With GGA-PBEsol, we obtain for LuKF4 (P4/mmm) a median energy of the optical transitions of 12.74 eV.
With GGA-PBEsol, we obtain for TaAlSi (Pmn21) (2/2 superlattice) a theoretical band gap of 0.00 eV.
With r2SCAN meta-GGA, we obtain for GdLuCu2Si2 (P-3m1) (1/1 superlattice) a volume of 18.2 Å³/atom.
Calculations on CaAuBi (P63mc) with LAK yield a density of states within about 0.4 eV of the Fermi level of 0.178 states/eV per atom.
With r2SCAN meta-GGA, we obtain for Ir2Rh4Al3Ga3 (Pmmm) (1/1 superlattice) a density of 11.19 g/cm³, a mean distance to the nearest neighbour of 2.587 Å, a lattice constant a of 2.996 Å, a lattice constant b of 5.984 Å, a lattice constant c of 8.994 Å and a mean distance from Ga to its 8 nearest neighbours of 2.599 Å.
With MACE-MPA-0 (machine-learned potential), we obtain for Sn2Ge2SeSTe2 (Pm) (1/1 superlattice) a bulk modulus of 32 GPa.
Calculations on LiMgYAg (Pmm2) (2/2 superlattice) with r2SCAN meta-GGA yield a volume of 21.7 Å³/atom.
With PET-OMat-S (machine-learned potential), we obtain for LiYbAg2Sb2 (P-3m1) a volume of 22.0 Å³/atom.
With r2SCAN meta-GGA, we obtain for Y4CdAuZn2 (P2/m) (2/2 superlattice) a formation energy of -0.55 eV/atom.
Calculations on Sr2Pt6BC (P4mm) (2/2 superlattice) with r2SCAN meta-GGA yield a formation energy of -0.49 eV/atom.
With r2SCAN meta-GGA, we obtain for Cr8InGa (P4/m) (1 + 1 superlattice) (remark: not the ground state; doubtful: two programs disagree under PBEsol) an extinction coefficient at 589 nm of 3.868.
With HSE06+D3(BJ), we obtain for HfMoTa2O8 (P2/m) (1/1 superlattice) (remark: doubtful: it includes the strain energy of another functional's geometry) a formation energy of -2.53 eV/atom.
With PET-MAD-S 1.6 (machine-learned potential), we obtain for Zr2WSiGe (Pmc21) (2/2 superlattice) a formation energy of -0.70 eV/atom.
Calculations on a 2D form of GaSe (two monolayers stacked with a 180° twist, selenium above deeper-lying selenium) with rev-vdW-DF2 yield a theoretical band gap of 1.22 eV.
With r2SCAN meta-GGA, we obtain for CrFeIrPt (Pmm2) (1/1 superlattice) (remark: not the ground state) a volume of 14.1 Å³/atom.
Calculations on WCr2 (Fd-3m) with vdW-DF-cx yield a density of states within about 0.4 eV of the Fermi level of 1.299 states/eV per atom.
With r2SCAN meta-GGA, we obtain for PdCd2Cu2Au2 (Pmm2) (1/1 superlattice) a density of states within about 0.4 eV of the Fermi level of 0.298 states/eV per atom.
With SevenNet-0 (machine-learned potential), we obtain for ordered Si0.5Ge0.5 (P21) (4/4 superlattice) a volume of 20.2 Å³/atom.
Calculations on ordered Hf0.5Zr0.5Ge (Pmc21) (2/2 superlattice) with GGA-PBEsol yield a formation energy of -0.82 eV/atom.
Calculations on NbW3 (Immm) with r2SCAN meta-GGA yield a lattice constant a of 3.192 Å, a lattice constant b of 4.520 Å, a lattice constant c of 9.058 Å, a density of 16.38 g/cm³, a mean distance to the nearest neighbour of 2.754 Å and a mean distance from Nb to its 8 nearest neighbours of 2.779 Å.
With EAM (force field), we obtain for Co3Pt (P4/mmm) an elastic constant C44 of 96.50 GPa, a highest zone-centre vibration of the computed cell of 292.0 cm⁻¹, a Poisson's ratio (Hill average) of 0.366, a longitudinal speed of sound in a polycrystal of 4.494 km/s, a transverse speed of sound in a polycrystal of 2.064 km/s and an elastic Debye temperature of 302.6 K.
With GAM, we obtain for CrNi3 (P4/mmm) a volume of 10.9 Å³/atom.
With GGA-PBEsol, we obtain for HfTiZnN (P2/c) (2/2 superlattice) a formation energy of -1.12 eV/atom.
Calculations on L12 ZrIr3 with r2SCAN meta-GGA yield a density of 17.86 g/cm³, a mean distance to the nearest neighbour of 2.800 Å, a lattice constant a of 3.960 Å and a mean distance from Zr to its 12 nearest neighbours of 2.800 Å. In experiments on ZrIr3 (Pm-3m), a = 3.943 Å (diffraction).
With GGA-PBEsol, we obtain for MnFeCo (Cmme) (2/2 superlattice) a mean distance from Co to its 8 nearest neighbours of 2.412 Å.
With PET-OMAD-S (machine-learned potential), we obtain for AlGaSnBi2 (P4/nmm) (1/1 superlattice) a shear modulus (Hill average) of 6.25 GPa, a Young's modulus (Hill average) of 18.00 GPa, a Poisson's ratio (Hill average) of 0.440, a longitudinal speed of sound in a polycrystal of 2.679 km/s, a transverse speed of sound in a polycrystal of 0.876 km/s and an elastic Debye temperature of 100.4 K.
With DFT-LDA, we obtain for MnPtSe2S2 (Cm) (1/1 superlattice) (remark: doubtful: it relaxed to a cell whose proportions differ from the given one's by over 8%) a volume of 17.4 Å³/atom.
With PET-OMat-S (machine-learned potential), we obtain for Li3AgH4Se2S2 (P2) (2 + 2 superlattice) a formation energy of -0.57 eV/atom.
Calculations on TaSnS3Se (Pmc21) with rev-vdW-DF2 yield a density of states within about 0.4 eV of the Fermi level of 0.331 states/eV per atom.
Calculations on ordered Mg0.75Zn0.25Se (P-43m) with r2SCAN meta-GGA yield an electron effective mass of 0.20 m_e.
Calculations on Zn2VS4 (I-4) with optPBE-vdW yield a density of states within about 0.4 eV of the Fermi level of 0.313 states/eV per atom, a spin polarisation near the Fermi level of 93.50 % and a largest spin moment on one atom of 0.997 μB.
Calculations on a sheet of LuOBr (two layers, parallel, Br over O) with rVV10 yield a theoretical band gap of 3.64 eV.